Calculated properties

HSE06+D3 gives delafossite CuAlO₂ (R3̄m) a cell parameter a of 2.821 Å and a c-axis lattice parameter of 16.849 Å. In experiments on it, a = 2.857, c = 16.939 Å (delafossite).
PBEsol predicts that Cs₂ZnGe₃Te₈ (P2₁2₁2₁) has an E_form of -0.38 eV per atom.
PBE+D3 predicts that cubic SrTiO₃ has an isotropic shear modulus of 115 GPa, a Young's modulus of a randomly oriented polycrystal of 284 GPa, an orientation-averaged Poisson's ratio of 0.235, a c11 of 335 GPa, a c12 of 99.7 GPa and a c13 of 99.7 GPa. In experiments on it, the shear modulus is 116.8 GPa, the Young's modulus is 285 GPa, the Poisson's ratio is 0.226 (perovskite, cubic, 298 K, Hill average of single-crystal constants, ultrasonic pulse), the C11 is 318.1 GPa (cubic, single crystal) and the C12 is 102 GPa (single crystal).
vdW-DF3-opt2 gives Ba3Gd2P4S16 (Pbcn) (remark: in its own antiferromagnetic order) a net magnetization of 0.00 μB per atom.
MS2 predicts that RbBa2P5O15 (Pc) has an E_form of -2.54 eV per atom.
HSE06 gives Na₂CdGe₂S₆ (Cc) a cell parameter a of 7.444 Å, a unit cell dimension b of 12.718 Å, a c-axis lattice parameter of 11.690 Å and a β angle of 98.97 degrees.
r2SCANh predicts that the magnesium gallium sulfide MgGa₂S₄ (C2/c) has a volume per atom of 21.0 Å3/atom. As measured, MgGa2S4 (C2/c) has a volume of 20.81 Å³/atom (diffraction).
LAK predicts that Cs₃Nb₂AsSe₁₁ (Cc) has a cell parameter a of 15.683 Å, a unit cell dimension b of 14.176 Å, a c-axis lattice parameter of 10.448 Å and a β angle of 98.55 degrees.